{"formula": "PtS", "sg": "P42/mmc", "xc": "PET-OMAD-S (machine-learned potential)", "Voigt–Reuss–Hill shear modulus [GPa]": 29.25, "isotropic Young's modulus in the Voigt–Reuss–Hill (VRH) scheme [GPa]": 81.86, "c11 [GPa]": 183.2, "c12 [GPa]": 66.99, "c13 [GPa]": 129.3, "c33 [GPa]": 291.0}
{"formula": "AgAl3", "sg": "P4/mmm", "xc": "PET-OMAD-S (machine-learned potential)", "Voigt–Reuss–Hill shear modulus [GPa]": 34.82, "isotropic Young's modulus in the Voigt–Reuss–Hill (VRH) scheme [GPa]": 92.55, "c11 [GPa]": 140.6, "c12 [GPa]": 73.78, "c13 [GPa]": 56.08, "c33 [GPa]": 158.6}
{"formula": "zinc-blende cadmium sulfide", "xc": "PBEsol", "Voigt–Reuss–Hill shear modulus [GPa]": 17.39, "isotropic Young's modulus in the Voigt–Reuss–Hill (VRH) scheme [GPa]": 47.71, "c11 [GPa]": 74.46, "c12 [GPa]": 55.65, "c44 [GPa]": 26.22, "frequency of the highest optical mode at Γ in the computed cell [cm-1]": 285.6, "observed": "CdS (P63mc): shear modulus 15 GPa, Young's modulus 45 GPa"}
{"formula": "K2NaRhF6", "sg": "Fm-3m", "xc": "CHGNet 0.3.0 (machine-learned potential)", "Voigt–Reuss–Hill shear modulus [GPa]": 14.56, "isotropic Young's modulus in the Voigt–Reuss–Hill (VRH) scheme [GPa]": 39.14, "c11 [GPa]": 74.80, "c12 [GPa]": 25.32, "c44 [GPa]": 10.06, "VRH Poisson's ratio": 0.344}
{"formula": "alpha-Ta2C", "sg": "P-3m1", "case": "at 6 GPa", "xc": "PET-OMAD-S (machine-learned potential)", "Voigt–Reuss–Hill shear modulus [GPa]": 118.4, "isotropic Young's modulus in the Voigt–Reuss–Hill (VRH) scheme [GPa]": 308.2, "c11 [GPa]": 463.3, "c12 [GPa]": 134.3, "c13 [GPa]": 169.7, "c33 [GPa]": 462.2}
{"formula": "TiAl2", "sg": "Cmcm", "xc": "PET-OMAD-S (machine-learned potential)", "Voigt–Reuss–Hill shear modulus [GPa]": 64.19, "isotropic Young's modulus in the Voigt–Reuss–Hill (VRH) scheme [GPa]": 158.1, "VRH Poisson's ratio": 0.232, "longitudinal sound speed in the polycrystalline material [km/s]": 7.178, "polycrystalline transverse sound velocity [km/s]": 4.243, "Debye temperature Θ_D from the average sound velocity [K]": 557.6}
{"formula": "ordered PbTe0.5Se0.5", "sg": "P4/mmm", "xc": "PBE", "Voigt–Reuss–Hill shear modulus [GPa]": 24.89, "isotropic Young's modulus in the Voigt–Reuss–Hill (VRH) scheme [GPa]": 62.39, "VRH Poisson's ratio": 0.254, "longitudinal sound speed in the polycrystalline material [km/s]": 3.097, "polycrystalline transverse sound velocity [km/s]": 1.780, "Debye temperature Θ_D from the average sound velocity [K]": 183.8}
{"formula": "cubic boron arsenide", "sg": "F-43m", "case": "pressure: 8 GPa", "xc": "PBEsol", "Voigt–Reuss–Hill shear modulus [GPa]": 138.6, "isotropic Young's modulus in the Voigt–Reuss–Hill (VRH) scheme [GPa]": 327.8, "c11 [GPa]": 315.4, "c12 [GPa]": 100.4, "c44 [GPa]": 164.2, "observed": "BAs (F-43m) at ambient pressure: C11 291 GPa (single crystal, 295 K, picosecond interferometry), C12 76 GPa (single crystal, 295 K, picosecond interferometry); BAs (cubic, F-43m) at ambient pressure: shear modulus 128 GPa, Young's modulus 388 GPa (single crystal); BAs (zinc blende, F-43m) at ambient pressure: C44 149 GPa (single crystal, 300 K, picosecond ultrasonics with literature bulk modulus)"}